Simulation summary

Compound  Symmetry  Case  Method  Remark  Result  expt.
Mg₄Te₃S  Pmm2, orthorhombic  -  r²SCAN+rVV10  -  atomic volume 30 Å³ per atom  -
FeSrN₂  P1̄, triclinic  -  HSE06  -  calculated minimum direct band gap 1.09 eV; calculated E_gap with SO coupling 1.02 eV  -
OsZnSr₂O₆  I4/m, tetragonal  -  r2SCAN  -  calculated E_gap 0.0 eV  -
HgMg₃Se₄  I4̄2m, tetragonal  -  r²SCAN+rVV10  -  enthalpy of formation -1.1 eV atom⁻¹  -
CrSr₃Se₅  P6₃/mcm, hexagonal  -  r2SCAN  -  magnetization M 0.0 Bohr magnetons per atom  -
LiMgAlMo3O12  P-1  -  r2SCAN  -  κ_lat along the a axis at 300 K from the phonon Boltzmann equation in r2SCAN 1.81 W/(m K); lattice contribution to the thermal conductivity along b at 300 K (Boltzmann transport, r2SCAN meta-GGA) 1.73 W/(m K); c-axis κ_lat at 300 K from first-principles Boltzmann transport (r²SCAN) 1.51 W/(m K); phonon mean free path at 50% cumulative lattice thermal conductivity at 300 K (BTE, r2SCAN) 17.3 nm; directionally averaged lattice thermal conductivity κl at 300 K for a monoisotopic composition (Peierls–Boltzmann equation, r2SCAN) 1.68 W/(m K); four-phonon contribution to the total scattering rate of heat-carrying phonons at 300 K (BTE, r2SCAN) 27.6 %  -
Al₃Zr₃C₅  P6₃/mmc, hexagonal  -  r²SCAN, from the optical spectrum  -  free-carrier plasma energy 3.45 eV  -
Sc3SnB  Pm-3m  -  the Boltzmann equation for a metal (on r²SCAN's electron-phonon coupling, with PBEsol's spin-orbit correction)  -  electronic mean free path ℓ at T = 300 K from r²SCAN, with any spin–orbit coupling correction included 11.2 nm; resistivity due to phonon scattering at 300 K, calculated with the r2SCAN functional and any correction for spin-orbit interaction 59.28 μΩ·cm; r2SCAN square-wire resistivity ρ (w = 8 nm, T = 300 K, any SOC correction included) 133.0 μΩ·cm; Drude relaxation time at 300 K (r2SCAN, with any spin-orbit correction) 36.6 fs; ratio of worst-direction to best-direction resistivity in r2SCAN, after any SOC correction 1.00; electrical resistivity due to phonon scattering at 300 K in the direction of highest conductivity (r²SCAN plus any spin-orbit coupling correction) 59.28 μΩ·cm  -
GaIn₂Na(0 0 1) surface  P4/mmm, tetragonal  -  r²SCAN+rVV10  -  specific surface energy 0.5 J/m2  -
Al₃RuNb₂  P6₃/mmc, hexagonal  -  r2SCAN  -  magnetization M 0.0 Bohr magnetons per atom  -
CrSBr  F-43m  -  r2SCAN  -  highest zone-centre vibrational wavenumber excluding the longitudinal-optical (LO) shift 352 cm-1; strongest IR peak intensity normalized to the sum of all IR intensities 52 %; IR intensity of the strongest mode 268 km/mol per formula unit; ΣI_IR/V (all modes) 7.55 km/mol per Å³; position of the strongest IR band 324 cm-1  CrSBr (orthorhombic layered, Pmmn): highest zone-centre phonon 367.5 cm⁻¹ (single crystal, Raman scattering)
ZnSn(BO3)2  R-3  -  r²SCANh, of the electrons alone, at long wavelengths  -  birefringence magnitude 0.106; refractive index n 1.828  -
Ga₄Mn(4 1 1) surface  Im3̄m, cubic  -  r2SCAN  -  electron work function 4.2 eV  -
Ba₂MgB₂O₆  R3̄m, rhombohedral  -  r²SCAN+rVV10  -  shear modulus of elasticity 31 GPa; elastic modulus 85 GPa  -
Nb₂Ca₂O₇  Cmcm, orthorhombic  -  r²SCANh  -  calculated minimum direct band gap 3.59 eV; calculated E_gap with SO coupling 3.55 eV; mass density 4.31 g/cm³; E_hull (compound itself excluded from the hull) 46 meV/atom  Nb2Ca2O7 (P21): density 4.39 g/cm³; Nb2Ca2O7 (phase not stated): band gap 4.3 eV (powder)
NiY₂BaO₅  Immm, orthorhombic  temperature: 300, mass of: Ba, mass: 226.0  Boltzmann equation in the hybrid HSE06, with Ba's mass set to 226  without scattering by spins  ⟨κl⟩ (300 K, BTE, HSE06, one element assigned a different mass) 2.68 W/(m K); lattice thermal conductivity along the most conductive direction at 300 K from the Boltzmann transport equation (HSE06, atomic mass of one element changed) 3.33 W/(m K); smallest principal value of the HSE06 BTE lattice thermal conductivity tensor at 300 K with the mass of one element artificially altered 2.14 W/(m K); lattice thermal conductivity anisotropy ratio κ_max/κ_min at 300 K (BTE, HSE06, one element's mass changed) 1.56; isotopically pure κ_lat at 300 K (orientational average, phonon BTE, HSE06, mass substitution on one element) 2.69 W/(m K); a-axis lattice thermal conductivity at 300 K (BTE, HSE06, atomic mass of one element modified) 3.33 W/(m K)  -